r²SCAN run on Ta3TeSe5 (P3m1, #156) finished: volume per atom = 24.0 A^3/atom
r²SCAN run on BaCuScTe3 (Cmcm, #63) finished: volume per atom = 29.6 A^3/atom
r²SCAN, from the optical spectrum run on monoclinic Nb6C5 (C2/m) finished: intraband plasma frequency = 3.74 eV
r²SCAN+rVV10 run on Sc2Cu4As5 (I4/mmm, #139) finished: volume per atom = 16.2 A^3/atom
r²SCAN run on KAlSiO4 (P31c) finished: electronic dielectric constant = 2.37
r²SCAN run on Tl2SnSb (P4/nmm, #129) finished: net spin moment = 0.00 μ_B/atom
r²SCAN run on CaFe2Al2 (I4/mmm) finished: largest atom-resolved magnetic moment = 2.47 μ_B, μ_0M_s = 0.00 T, spin polarization ratio at the Fermi energy (absolute value) = 0.0 %, magnetic energy difference ΔE = E_other − E_FM (lowest-energy other order) = -99.7 meV per magnetic atom
r²SCAN+rVV10 run on CsTlF2 (P4mm) finished: ρ_calc = 6.64 g/cm³, decomposition energy (negative if stable) = 22 meV atom⁻¹, cohesive energy = 3.61 eV/atom
r²SCAN run on NbSb (P-6m2, #187) finished: net spin moment = 0.00 μ_B/atom
r²SCAN+rVV10 run on HgVO3 (C2/m) (remark: without LO-TO splitting) finished: top zone-centre optical mode = 946 cm^-1
r²SCAN run on Th4MoReC4 (Cm, #8) finished: formation energy per atom = -0.27 eV/atom
r²SCAN run on MoO2 (Pbcn, #60) finished: volume per atom = 10.8 A^3/atom [experiment: MoO2 (P21/c): volume 10.83 Å³/atom (diffraction)]
r²SCAN run on LuMgF5 (C2/c) finished: ρ_calc = 5.13 g/cm³, decomposition energy (negative if stable) = 45 meV atom⁻¹, cohesive energy = 5.60 eV/atom
r²SCAN run on Lu2Mn3Al (R-3m, #166) finished: volume per atom = 19.0 A^3/atom
r²SCAN+rVV10 run on AcNbO4 (I41/a) finished: ρ_calc = 7.03 g/cm³, decomposition energy (negative if stable) = -99 meV atom⁻¹, cohesive energy = 7.13 eV/atom
HSE run on PdSnTe (Pca2_1, #29) finished: calculated bandgap = 0.00 eV